monoclinic strontium aluminum oxide SrAl$_4$O$_7$ (space group C2/c), uniaxial strain ε = -2.4% along [100] by DFT-PBEsol -> mean atomic volume 13.0 Å^3/atom; vs expt.: unstrained SrAl4O7 (C2/c): volume = 13.03 Å³/atom (diffraction)
calcite-type InBO$_3$ (space group R$\bar{3}$c) by r²SCAN+rVV10 -> mean atomic volume 10.4 Å^3/atom; vs expt.: volume = 10.36 Å³/atom (296 K, diffraction)